Q: What does PBEsol give for HfLi4Hg (C2/m)?
A: The v_t (polycrystal) is 1.453 km s⁻¹ and the θ_D from elastic constants is 184.5 K.

Task: estimate the HSE06 result for the (001) surface of NaFeGe2O6 (C2/c) (7.9 Å film) (remark: not the ground state).
Answer: calculated band gap 1.4 eV

Q: What does PET-OMat-S (machine-learned potential) give for Ti5Te4 (I4/m)?
A: The V/N is 22 Å³ per atom.
In the lab, it shows a volume of 21.65 Å³/atom (diffraction).

Q: What does PET-OMat-S (machine-learned potential) give for TiCoGe (P6_3mc)?
A: The formation energy from the elements is -0.6 eV/atom.

Q: What does HSE06 give for the Nb4InC2Se (11-20) surface (P-6m2) (d_slab = 4.8 Å)?
A: The electron work function is 3.9 eV.

Task: estimate the r2SCAN result for a phosphorus-on-sulfur substitution (PS) (site 1 of 3) in a sheet of InAlS3 (substitution level 1/24).
Answer: net spin magnetisation per cell 1 μB and largest local magnetic moment (spin contribution) 0.489 μB

Task: estimate the optPBE-vdW result for the (11-20) surface of Mg2Pd3Sn2 (R3m) (9.0 Å film).
Answer: electron work function 4.3 eV

Task: estimate the rVV10 result for a neutral titanium vacancy (VTi) in TiCo2Se3 (P2_1/m) (vs. pure elements, 24 atoms/cell).
Answer: E_f 2.8 eV

Q: What does optB88-vdW give for the γ-TaNO (001) surface (d_slab = 12.8 Å) (remark: doubtful: it includes the strain energy of another functional's geometry)?
A: The surface formation energy is 1.3 J m⁻².

Q: What does HSE06 give for the Y3Ru2Zn (110) surface (P4/mmm) (d_slab = 9.6 Å)?
A: The electron work function is 3.5 eV.

Q: What does r2SCAN give for the Rh2In2Sn (100) surface (P4/mbm) (d_slab = 10.6 Å)?
A: The mean nearest-neighbor separation is 2.643 Å, the vertical distance between the film's topmost and bottommost nuclei is 9.071 Å and the minimum nearest-neighbour distance is 2.571 Å.

Q: What does HSE06 give for CaCu3Si2Ge2O12 (C2/m)?
A: The Voigt–Reuss–Hill shear modulus is 162.4 GPa, the Hill Young's modulus E_H is 402.3 GPa, the largest local magnetic moment (spin contribution) is 0.757 μB, the E_mix (ref. CaCu3Ge4O12 and CaCu3Si4O12, both Im-3) is 8.432 meV/atom, the ν_H is 0.239 and the aggregate compressional wave velocity V_P is 8.986 km s⁻¹.

Task: estimate the PBEsol result for NbNi6In (P4/mmm).
Answer: V/N 12 Å³ per atom

Task: estimate the B3LYP result for a neutral hafnium vacancy (VHf) (site 2 of 4) in HfSiC2 (P3m1) (simulation box of 48 atoms).
Answer: calculated widest gap in the density of states around E_F 1.242 eV

Q: What does r2SCAN give for GeCu2O4 (Fddd)?
A: The largest local magnetic moment (spin contribution) is 0.687 μB.
When GeCu2O4 (I41/amd) is measured, the ordered moment is 0.89 μB (for Cu, 2 K, neutron powder diffraction).

Q: What does MACE-MPA-0 (machine-learned potential) give for Na substituting for Ca in Ca2CuO3 (Immm) (1 in 10)?
A: The energy of substitution is 3.0 eV.

Q: What does PBEsol+DMFT give for Ir8Rh2Co (C2/m)?
A: The largest long-lived d-shell local moment in the paramagnetic state is 0.489 μB, the maximum short-time (τ = 0) d-shell moment is 1.586 μB and the ratio of the quasiparticle effective mass to the band mass is 1.165.

Q: What does HSE06 give for the In5Al (010) surface (Cmmm) (d_slab = 13.2 Å) (remark: doubtful: it includes the strain energy of another functional's geometry)?
A: The surface formation energy is 0.4 J m⁻².

Task: estimate the PBEsol result for a (110) film of Zr2TiCu (about 11 Å thick, with Mn for the outermost Cu).
Answer: mean nearest-neighbor separation 2.732 Å, thickness between the outermost atoms 8.768 Å and distance from a substituted site to the nearest host atom in the film 2.592 Å

Task: estimate the r2SCAN+SOC result for the CuAuSn (100) surface (I4/mmm) (d_slab = 4.1 Å).
Answer: surface formation energy 0.9 J m⁻²

Task: estimate the HSE06 result for a gold-on-copper substitution (AuCu) in ZrNiCuAl (F-43m) (substitution level 1/8) (remark: doubtful: it includes the strain energy of another functional's geometry).
Answer: energy of substitution 0.0 eV

Task: estimate the r2SCAN result for the ThSi2-type yttrium disilicide (110) surface (I4_1/amd) (d_slab = 11.1 Å).
Answer: surface formation energy 0.8 J m⁻²

Task: estimate the HSE06 result for the SrInAlGe2 (11-20) surface (P3m1) (d_slab = 8.7 Å).
Answer: electron affinity (EA) 3.4 eV

Q: What does PET-OMat-S (machine-learned potential) give for Pt4Cu5Ge (P-1)?
A: The Voigt–Reuss–Hill shear modulus is 56.29 GPa, the Hill Young's modulus E_H is 152.8 GPa, the ν_H is 0.358, the aggregate compressional wave velocity V_P is 4.234 km s⁻¹, the v_t (polycrystal) is 1.992 km s⁻¹ and the θ_D from elastic constants is 278.9 K.